DFT results

cadmium silicon arsenide in P3m1, at 2 GPa; r2SCAN; density of states within about 0.2 eV of the Fermi level: 0.324 states/eV per atom; mean Fermi velocity: 4.092 10⁵ m/s
Ti₅C₂N₃ in R3̄m; PBEsol; energy of formation: -1.57 eV per atom
AlCu in P6₃/mmc, lattice parameters set to SnCu values; PBE; computed band gap: 0.00 eV [measured: unstrained AlCu (C2/m): band gap = 0 eV (metallic, no gap)]
ordered Sn₀.₅Si₀.₅O₂ in Cmmm, under biaxial strain of -1% in the (001) plane; SevenNet-l3i5 (machine-learned potential); energy relative to the unstrained cell: 2.202 meV/atom; mean in-plane stress, positive in tension: -3.475 GPa
B₃AlP₂As₂ in R3m; PET-OMat-S (machine-learned potential); lowest optical phonon at the zone centre (negative if imaginary): 73.02 cm⁻¹
sodium oxide in Pn3̄m; PBE+U; volume: 21.4 Å³ per atom [measured: Na2O (Fm-3m): volume = 14.25 Å³/atom (diffraction)]
HfTiN in Cmmm, under biaxial strain of -1% in the (100) plane; PBEsol; longest distance from N to its first shell of neighbours: 2.189 Å; strain normal to the (100) plane: 0.563 %
ordered Sn₀.₅Ge₀.₅Te, 2D sheet; PET-OMAD-S (machine-learned potential); mean in-plane Young's modulus of the sheet: 30.82 N/m
CsLuC₂O₆ in C2/c, [100] axis strained uniaxially by +1%; r2SCAN; computed smallest direct gap: 5.242 eV
AgTe3 in Im-3m; PBE; lattice constant a: 6.146 Å; density: 7.020 g/cm³; mean distance to the nearest neighbour: 3.073 Å; shortest distance from Ag to its first shell of neighbours: 3.073 Å; longest distance from Ag to its first shell of neighbours: 3.073 Å
VMo₃Ge₄Si₄ in Imm2; PBE; lattice constant a: 4.611 Å; lattice constant b: 9.224 Å; lattice constant c: 8.086 Å; density: 7.162 g/cm³; mean distance to the nearest neighbour: 2.624 Å; shortest distance from Si to its first shell of neighbours: 2.610 Å
TiVSi2 in Pmm2, +1.2% biaxial strain in the (010) plane; PBE; volume: 14.0 Å³ per atom
alpha-sodium iridate, under biaxial strain of -4.5% in the (001) plane, other dimensions fixed; PBE; mean distance to the nearest neighbour: 2.109 Å; shortest distance from Na to its first shell of neighbours: 2.217 Å; longest distance from Na to its first shell of neighbours: 2.404 Å
GdRu2Ge2 in I4/mmm, +0.5% biaxial strain in the (001) plane; r2SCAN+rVV10; density of states within about 0.2 eV of the Fermi level: 0.490 states/eV per atom; spin polarisation near the Fermi level: -4.72 %; largest spin moment on one atom: 6.832 μB
YGa₂Al₂N₅ in Cm; r2SCAN (remark: doubtful: it includes the strain energy of another functional's geometry); energy of formation: -0.96 eV per atom
In₂Ga₂N₃As in R3m; r2SCAN; density: 6.160 g/cm³; mean distance to the nearest neighbour: 2.084 Å; lattice constant a: 3.238 Å; lattice constant c: 43.30 Å; mean distance from the N site to its 4 nearest neighbours: 2.034 Å
WSiC₂ in P6₃mc; PET-OMat-S (machine-learned potential); elastic constant C44: 69.50 GPa; Poisson's ratio (Hill average): 0.332; longitudinal speed of sound in a polycrystal: 6.277 km/s; transverse speed of sound in a polycrystal: 3.148 km/s; elastic Debye temperature: 462.5 K
MgCd₃S₂Se₂ in P3m1; PBEsol+D3; bulk modulus: 64 GPa
alpha-ZrSi in Pnma; PBEsol; volume: 17.3 Å³ per atom [measured: volume = 17.41 Å³/atom (diffraction)]
ZrNbO₄ in P4̄m2; PET-OMat-S (machine-learned potential); bulk modulus: 163 GPa
Sn2Pt2S4Te3Se, sheet; PBEsol (remark: doubtful: the k-points may have missed a band edge, or a crossing of bands); electron affinity: 4.68 eV
Ga₂Al₃P₂As₃ in R3m; MACE-MPA-0+D3(BJ) (machine-learned potential); volume: 21.7 Å³ per atom
Na₂SeO in P31m, lattice parameters set to Na₂SO values; PBEsol; computed smallest direct gap: 1.025 eV
ordered Ge₀.₄Si₀.₆C in P3m1, under biaxial strain of -1.5% in the (0001) plane; PBE; strain normal to the (0001) plane: 0.330 %